First-principles data

crystal & space group & system & functional & remark & average volume per atom [Å3/atom] & observed \\
\hline
CaTiO$_{3}$ & Imma & - & r2SCAN meta-GGA & - & 11.2 & CaTiO3 (Pnma): volume 11.18 Å³/atom (diffraction) \\
TiMo$_{2}$Si$_{2}$C$_{5}$ & P3m1 & - & r2SCAN meta-GGA & - & 11.8 & - \\
LiYI$_{4}$ & C2/m & - & PET-MAD-S 1.6+D3(BJ) (machine-learned potential) & - & 36.4 & - \\
KLaTi$_{2}$O$_{6}$ & C2/m & - & HSE06 hybrid DFT & - & 16.8 & - \\
AgSn$_{2}$Te$_{3}$ & Immm & +1% uniaxial strain along [010] & HSE03 & - & 29.2 & - \\
MoNi2Al & P4/mmm & - & BEEF-vdW & - & 12.7 & - \\
VRu$_{2}$ & Immm & -0.8% biaxial strain in the (100) plane & OFR2 & - & 13.3 & - \\
NaAgF$_{6}$ & R$\bar{3}$ & -1% uniaxial strain along [1-100] & DFT (PBEsol) & doubtful: two programs disagree under PBEsol & 14.5 & - \\
SiC & P4$_{2}$/mnm & - & PET-OMat-S (machine-learned potential) & - & 10.9 & SiC (R3m): volume 10.36 Å³/atom (diffraction) \\
OsSi$_{4}$P$_{4}$ & P1 & - & vdW-DF2 & - & 18.3 & - \\
CsNaNb2O6 & Pm & - & r2SCAN meta-GGA & - & 15.4 & - \\
W$_{2}$IrPt & I4/mmm & - & r²SCAN+SOC & - & 15.0 & - \\
YBiSbInO$_{6}$ & R3 & at 2 GPa & PET-OMat-S (machine-learned potential) & - & 15.4 & - \\
BaLa2ZnTe5 & I4/mcm & - & r2SCAN meta-GGA & - & 33.6 & - \\
Rb2BaThSe4 & P2/m & - & r2SCAN meta-GGA & - & 35.9 & - \\
In$_{4}$Al$_{2}$P$_{3}$Sb$_{3}$ & P3m1 & - & MACE-MPA-0 (machine-learned potential) & - & 29.1 & - \\
Ga3AlP2Sb2 & P3m1 & - & r2SCAN meta-GGA & - & 24.5 & - \\
Ta$_{2}$Nb$_{2}$Fe & I4/mmm & - & HISS & - & 16.8 & - \\
LaRu$_{2}$GeAs & I4mm & - & HISS & - & 18.3 & - \\
Pb$_{2}$BiI & R$\bar{3}$m & - & DFT (PBEsol) & - & 35.8 & - \\
Ga$_{4}$Sb$_{3}$As & Cm & - & HSE06 hybrid DFT & - & 27.4 & - \\
RbCdYF$_{6}$ & P312 & - & optB88-vdW & - & 19.6 & - \\
Zr$_{3}$Te$_{2}$Se & R32 & - & r²SCAN+SOC & - & 22.9 & - \\
B$_{3}$N$_{2}$P & Imm2 & +2.4% biaxial strain in the (100) plane & BLYP & - & 8.5 & - \\